DFT results

Compound  Space group  System  Functional  Atomic volume [A^3/atom]  observed
lime (calcium oxide)  -  -  r²SCAN  13.8  volume 13.94 Å³/atom (298 K, diffraction)
Bi2S3  C2/m  -  r²SCAN+rVV10  26.1  Bi2S3 (Pnma): volume 25.11 Å³/atom (diffraction)
Sc2HfAl  No. 123  -  r²SCAN  21.1  -
BaMo0.5Zr0.5(PO4)2  P-1  random alloy  r²SCAN+U  14.6  -